First-principles data

Within DFT-PBEsol, the (001) surface of InGaBi2 (space group P-4m2) (9.6 Å film) is found to have a surface energy of 0.30 J/m2.
Within DFT-r2SCAN, Zr on the Hf site in Hf2Pd (space group I4/mmm) (x_Zr = 5.56%) (remark: doubtful) is found to have a density of states within about 0.4 eV of the Fermi level of 0.624 states/eV per atom.
The (010) surface of Be2CdZnTe3Se (space group Cm) (6.2 Å film) was studied in DFT (LDA), where its ionization potential equals 5.73 eV.
A (001)-oriented surface of ordered Ge0.5Si0.5O2 (space group P21) (14.1 Å slab) was studied in DFT-PBEsol, where its ionization potential equals 8.08 eV.
Within optB88-vdW, a neutral Hf-on-Al antisite (site 2 of 4) in Al4HfZrC5 (space group R3m) (33-atom cell) is found to have a density of states within about 0.4 eV of the Fermi level of 0.116 states/eV per atom.
When SrF2 (Fm-3m) is measured, the ionisation energy is 10.96 eV (printed as work function, counted from valence band top). The (110) surface of cubic SrF2 (space group Fm-3m) (12.2 Å film) was studied in DFT-r2SCAN, where its ionization potential equals 6.82 eV.
The neutral Mg vacancy in MgSnSb2 (space group R3m) (28-site supercell) was studied in r2SCAN+rVV10, where its density of states within about 0.4 eV of the Fermi level equals 0.301 states/eV per atom.
A (11-20)-oriented surface of ScGaO3 (space group R-3) (7.8 Å slab) was studied in DFT-PBE, where its surface energy equals 1.23 J/m2.
Within r2SCAN+SOC, HfZr4TiN6 (space group Cm) (remark: doubtful: it includes the strain energy of another functional's geometry) is found to have a formation energy of -1.85 eV/atom.
Within PET-OMat-S (machine-learned potential), CoCuSn2 (space group P-3m1) is found to have an elastic constant C44 of 51.63 GPa, a Poisson's ratio (Hill average) of 0.336, a longitudinal speed of sound in a polycrystal of 4.158 km/s, a transverse speed of sound in a polycrystal of 2.065 km/s and an elastic Debye temperature of 262.8 K.
Within PET-OMat-S (machine-learned potential), Ta3VNb2N6 (space group P31m) is found to have a bulk modulus of 297 GPa.
Within DFT-PBEsol, ScBi3O4Se2 (space group Amm2) is found to have a density of 8.524 g/cm³, a mean distance to the nearest neighbour of 2.361 Å, a lattice constant a of 5.389 Å, a lattice constant b of 5.389 Å, a lattice constant c of 11.99 Å and a mean distance from Bi to its 4 nearest neighbours of 2.311 Å.
In experiments on MoC (phase not stated), the work function is 3.8 eV. A (10-10)-oriented surface of MoC (space group P63/mmc) (7.5 Å slab) was studied in DFT-PBEsol, where its work function equals 4.65 eV.
A (010)-oriented surface of Ru5Pt (space group Pmmn) (19.3 Å slab) was studied in DFT-r2SCAN, where its work function equals 5.21 eV.
Within DFT-PBEsol, a (010)-oriented surface of GeSiC (space group Imm2) (6.9 Å slab) is found to have a density of states within about 0.2 eV of the Fermi level of 0.165 states/eV per atom.
MoSeTe (space group R3m) was studied in DFT (LDA) (remark: doubtful: it includes the strain energy of another functional's geometry), where its formation energy equals -0.43 eV/atom.
Within PBE+D3(BJ), Al on the Hg site (site 3 of 5) in CdHg5S6 (space group Pm) (x_Al = 20%) is found to have a calculated gap between filled and empty levels of 0.000 eV.
A (0001)-oriented surface of Li3Al2 (space group R-3m) (14.0 Å slab) was studied in rev-vdW-DF2 (remark: doubtful: it includes the strain energy of another functional's geometry), where its surface energy equals 1.96 J/m2.
Within HSE06@PBE, the (11-20) surface of ZnSiN2 (space group R3m) (6.1 Å film) is found to have an electron affinity of 3.81 eV.
Within DFT-PBE, a (100)-oriented surface of LaAl4 (space group I4/mmm) (8.7 Å slab) is found to have a surface energy of 0.90 J/m2.
The (11-20) surface of AlBAs2 (space group R3m) (5.6 Å film) was studied in PBEsol+D3(BJ), where its work function equals 4.90 eV.
The (100) surface of Cd3SeS2 (space group Imm2) (4.2 Å film) was studied in r2SCAN+D3(BJ), where its calculated band gap equals 2.42 eV.
As measured, InTe (P63/mmc) has a band gap of 2.1 eV (film, 1 layer, scanning tunnelling spectroscopy). Within PW91, a freestanding sheet of InTe (space group P63/mmc) (1-layer-thick film) is found to have a calculated band gap of 1.58 eV.
The (010) surface of GeSi7 (space group Cmm2) (9.5 Å film, hydrogen-capped) was studied in HSE06@PBE, where its calculated smallest direct gap equals 1.648 eV.
ordered Al0.25In0.75N (space group P-43m) was studied in DFT-PBEsol, where its highest zone-centre vibration of the computed cell equals 631.9 cm⁻¹ and its energy of mixing from AlN and InN in the F-43m structure equals 32.84 meV/atom.
Within DFT-PBEsol, IrPtGeSi (space group P21/m) is found to have a lattice constant a of 5.449 Å, a lattice constant b of 3.607 Å, a lattice constant c of 6.159 Å, a density of 13.39 g/cm³, a mean distance to the nearest neighbour of 2.422 Å and a β of the conventional cell of 90.59 °.
In experiments on CdSe (wurtzite, P63mc), the ionisation energy is 6.62 eV ((110) face, photothreshold). A (110)-oriented surface of zinc-blende CdSe (space group F-43m) (8.8 Å slab) was studied in HSE06@PBE, where its ionization potential equals 6.27 eV.
Within Stillinger-Weber (force field), CdHgZnTe3 (space group Imm2) is found to have a volume of 31.9 Å³/atom.
Measurements on CdCl2 (R-3m) find a band gap of 6.4 eV (single crystal, near-normal-incidence reflectance). Within rev-vdW-DF2, CdCl2 (space group R-3m) is found to have a calculated band gap of 3.26 eV.
The (10-10) surface of wurtzite SiGe (space group P63mc) (10.2 Å film, hydrogen-capped) was studied in PET-OMat-S (machine-learned potential), where its surface energy relative to the bulk and H2 molecules equals 0.144 J/m².
A (11-20)-oriented surface of CoNiSi4 (space group R-3m) (5.6 Å slab) was studied in DFT-PBE, where its density of states within about 0.2 eV of the Fermi level equals 0.568 states/eV per atom.
A freestanding sheet of BiSb3Te6 was studied in DFT-PBEsol, where its lattice constant a equals 4.261 Å, its lattice constant b equals 7.393 Å, its mean distance to the nearest neighbour equals 3.009 Å, its height between the outermost atoms equals 7.410 Å and its mean distance from Te to its 3 nearest neighbours equals 3.045 Å.